Computed values

1. cubic Mo2PdNiSi2 (F-43m, #216): PBEsol average volume per atom 15.2 Å³/atom
2. Zn2SiO4-II, P = 7.5 GPa: SevenNet-l3i5 (machine-learned potential) average volume per atom 11.2 Å³/atom; vs experiment: Zn2SiO4 (R-3) at ambient pressure: volume = 12.52 Å³/atom (diffraction)
3. orthorhombic Ru3Al2Si (Cmmm, #65): r2SCAN mean density of states in a window of roughly ±0.2 eV centred on E_F 0.560 states/eV per atom
4. tetragonal Ti4VSn3 (I4/mmm, #139): optB88-vdW (remark: doubtful: it includes the strain energy of another functional's geometry) ΔH_f -0.18 eV per atom
5. Mg3NbAu4 (P4/mmm): LDA mean density of states in a window of roughly ±0.2 eV centred on E_F 0.398 states/eV per atom
6. MgNbO3 (Cmcm): HSE06 mean density of states in a window of roughly ±0.2 eV centred on E_F 0.104 states/eV per atom
7. tetragonal HgIrLi2 (I4/mmm, #139): AM05 average volume per atom 14.5 Å³/atom
8. tetragonal V5Ru4Co (P4/mmm, #123): PBEsol+DMFT maximum PM-phase persistent d-shell moment 0.858 μ_B, maximum equal-time d-shell moment 1.927 μ_B, quasiparticle mass renormalisation 1.744
9. KFeO3 (Pm-3m), spins 120° spiral: HSE06 (remark: doubtful) relative energy ΔE (FM start = 0) 516.1 meV per Fe atom
10. hcp Ni (P6_3/mmc, #194): LDA average volume per atom 10.1 Å³/atom; vs experiment: Ni (Fm-3m): volume = 10.94 Å³/atom (diffraction)
11. Pb4SnSe3Te2 (I4mm), +2% biaxial strain in the (001) plane: MS2 calculated lowest direct band-gap energy E_dir 0.480 eV
12. rhombohedral Co3Al2Se6 (R3, #146), spin-parallel state: PBEsol calculated band-gap energy 0.00 eV